DFT results

Within HSE06, Pb2Zn2SeTe3 (P-4m2) is found to have a volume of 35 Å³ per atom. As measured, unstrained CsPbBr3 (Pnma) has a volume of 39.83 Å³/atom (diffraction). CsPbBr3 (Cmcm) (-2% uniaxial strain along [100]) was studied in HSE06, where its volume equals 40 Å³ per atom. AgPSe (Pnma) was studied in MACE-MPA-0 (machine-learned potential), where its volume equals 23 Å³ per atom. Within PBEsol, CsH3Cu2S2O10 (C2/m) is found to have a volume of 13 Å³ per atom. Within PET-OMat-S (machine-learned potential), MgLa3N (Pmmm) is found to have a volume of 28 Å³ per atom. Y5ScNi2Zn4 (C2/m) (+1% biaxial strain in the (001) plane) was studied in PET-OMAD-S (machine-learned potential), where its volume equals 20 Å³ per atom. Within PET-OMat-S (machine-learned potential), PtCo3 (Pm-3m) (-2.4% biaxial strain in the (110) plane) is found to have a volume of 11 Å³ per atom. Pt2TaTe6 (C2/m) was studied in r²SCAN+rVV10, where its volume equals 28 Å³ per atom. Within rVV10, Ag2S3 (R-3m) is found to have a volume of 19 Å³ per atom. In the lab, C4H6N4O3S2 (P-1) at ambient pressure shows a volume of 10.81 Å³/atom (100 K, diffraction). C4H6N4O3S2 (P-1) (at 1 GPa) was studied in MACE-MPA-0+D3(BJ) (machine-learned potential) (remark: doubtful: it relaxed to a cell whose proportions differ from the given one's by over 8%), where its volume equals 11 Å³ per atom. Ca2Ti2SnO8 (C2/m) was studied in rigid-ion Morse (force field), where its volume equals 13 Å³ per atom. Within LDA, AgCuCdSiTe4 (I-4) (-0.8% biaxial strain in the (001) plane) is found to have a volume of 28 Å³ per atom.